compound  space group  case  method  remark  result  observed
MoO5Sc2  Pnnm  -  r2SCAN meta-GGA  -  ΔEf -3.13 eV atom⁻¹  -
FeGeSc  P-62m  treated as non-magnetic  r2SCAN meta-GGA  -  mean atomic volume 15.0 Å3/atom  -
Ca2MnAlSi2  P-3m1  -  r2SCAN meta-GGA  -  incompressibility 53 GPa  -
Rb3Y2(AsO4)3  C2  no spin  r2SCAN meta-GGA  -  ΔEf -2.32 eV atom⁻¹  -
D019 GeMn3 (11-20)  -  -  r2SCAN meta-GGA  -  surface energy per unit area 1.47 J/m²  -
NbSe4V  P6_3/mmc  -  r2SCAN+rVV10  -  density 5.95 g/cm^3; E_hull (compound itself excluded from the hull) 22 meV atom⁻¹; cohesive energy (E_coh) 4.65 eV atom⁻¹; density of states at the Fermi level 0.56 per eV per atom  -
CuZr2O5  Cmmm  -  PET-OMat, harmonic, on a structure that the potential relaxed and DFT didn't  -  wavenumber of the lowest-lying q = 0 optical phonon computed with an ML potential (negative for an unstable mode) 85 1/cm; highest zone-centre mode wavenumber from an ML force field neglecting LO/TO splitting 602 1/cm; lowest cell-doubling zone-boundary phonon frequency (MLIP, imaginary modes shown as negative) 9 1/cm; wavenumber of the largest imaginary mode from a machine-learned force field (written as negative, 0 if absent) 0 1/cm; MLIP maximum phonon frequency 781 1/cm; average vibrational frequency calculated with a machine-learned force field 322 1/cm  -
BiLaS5Sn  P2/m  -  r2SCAN+rVV10  -  ΔEf -1.10 eV atom⁻¹  -
ScHf3N5  P21/m  -  r2SCAN meta-GGA  -  mean atomic volume 11.7 Å3/atom  -
C2Ni2Y  Pm  -  r2SCAN meta-GGA  the magnetic order is undecided  net spin moment 0.12 μB per atom  -
Hf2O5Zn  Pca2_1  -  r2SCAN meta-GGA  -  ΔEf -3.23 eV atom⁻¹  -
Al6Fe2LiPd3  P-3m1  double counting: fixed, bands: pbesol, kelvin: 600  PBEsol+DMFT at 600 K with a fixed double counting, paramagnetic  -  paramagnetic DMFT band gap 0.0 eV; DMFT mass enhancement 1/Z 1.64; DMFT electronic specific heat coefficient per formula unit 16.7 mJ/(mol K²); largest dynamically screened local magnetic moment along a single axis in the paramagnetic phase (DMFT) 0.46 μB; largest equal-time local moment along one axis in DMFT 1.69 μB  -
F2Ru3Se5  P2_1  -  r2SCAN+rVV10  -  theoretical band gap 0.25 eV  -
B2 RhGa  Pm-3m  -  r2SCAN+rVV10  -  ΔEf -0.74 eV atom⁻¹  formation enthalpy -146 kJ/mol, or -0.759 eV per atom (give or take 0.024, by direct synthesis calorimetry)
spinel In2MgS4  -  -  TASK  -  excess of the minimum direct energy gap over Eg (DFT, TASK functional) 0.00 eV  -
Fe7O18Ti4  P3  -  r2SCAN+U  -  stabilisation energy of the lowest-energy order found (collinear or non-collinear) with respect to the candidate's own magnetic order 16.5 meV per magnetic atom; energy gain of noncollinear order at fixed geometry 14.1 meV per magnetic atom; energy gain of noncollinear order over the lowest collinear state 16.5 meV per magnetic atom; ΔE = E(FM) − E(lowest order, noncollinear included) 220 meV per magnetic atom  -